How well do first-principles methods describe NbIr (P4/mmm)?

Volume: calculated: r²SCAN 15.84 Å³/atom; optB88-vdW 16.09 Å³/atom; N12 15.64 Å³/atom; PBE0 15.64 Å³/atom; BEEF-vdW 16.14 Å³/atom; HSE 15.63 Å³/atom; MS2 15.57 Å³/atom; r²SCANh 15.71 Å³/atom; SCAN 15.48 Å³/atom; GGA-PBEsol 15.55 Å³/atom; GGA-PBE 16.06 Å³/atom; DFT-LDA 15.29 Å³/atom; B3LYP 16.25 Å³/atom; AM05 15.46 Å³/atom | lab: 15.67 Å³/atom (diffraction); 15.68 Å³/atom (diffraction); 15.65 Å³/atom (diffraction)
Bulk modulus: calculated: HSE 289 GPa; PBE+D3 280 GPa; rVV10 249 GPa; MS2 284 GPa; PET-OMat-S (machine-learned potential) 246.6 GPa; r²SCAN 276 GPa; GGA-PBE 260 GPa; GGA-PBEsol 283 GPa; SCAN 292 GPa; OFR2 279 GPa; B3LYP 260 GPa; r²SCAN+D4 281 GPa; DFT-LDA 297 GPa; PBE0 291 GPa | lab: 301 GPa (CuAu type)
Density: calculated: GGA-PBE 14.76 g/cm³; r²SCAN+rVV10 15.07 g/cm³; r²SCAN 14.94 g/cm³; GGA-PBEsol 15.22 g/cm³ | lab: 15.2 g/cm³ (L1_0)
Lattice constant a: calculated: AM05 2.835 Å; DFT-LDA 2.824 Å; r²SCAN+rVV10 2.853 Å; PBE0 2.847 Å; r²SCAN 2.861 Å; OFR2 2.852 Å; GGA-PBE 2.871 Å; BEEF-vdW 2.879 Å; HSEsol 2.828 Å; GGA-PBEsol 2.84 Å; LAK 2.899 Å; MS2 2.844 Å; r²SCAN+D3 2.848 Å; rVV10 2.902 Å | lab: 2.848 Å (diffraction); 2.85 Å (diffraction); 2.848 Å (diffraction)
Young's modulus: calculated: PET-OMat-S (machine-learned potential) 250.7 GPa; GGA-PBEsol 307.7 GPa; AM05 310 GPa; r²SCAN 290 GPa; GGA-PBE 282 GPa; PBE0 295 GPa; OFR2 292 GPa; optB88-vdW 275 GPa; DFT-LDA 316.4 GPa; HSE06+D3 344 GPa; vdW-DF3-opt2 293 GPa; r²SCAN+D3 304 GPa; HSE 300 GPa; vdW-DF-cx 303 GPa | lab: 268 GPa (L1_0)
Lattice constant c: calculated: AM05 3.85 Å; BLYP 3.942 Å; optB86b-vdW 3.875 Å; GGA-PBEsol 3.856 Å; rev-vdW-DF2 3.876 Å; HSE06+D3 3.815 Å; PBE0 3.86 Å; GGA-PBE 3.891 Å; r²SCANh 3.865 Å; revTPSS 3.861 Å; DFT-LDA 3.836 Å; HSE 3.859 Å; r²SCAN 3.871 Å; revPBE+D3 3.841 Å | lab: 3.861 Å (diffraction); 3.863 Å (diffraction); 3.859 Å (diffraction)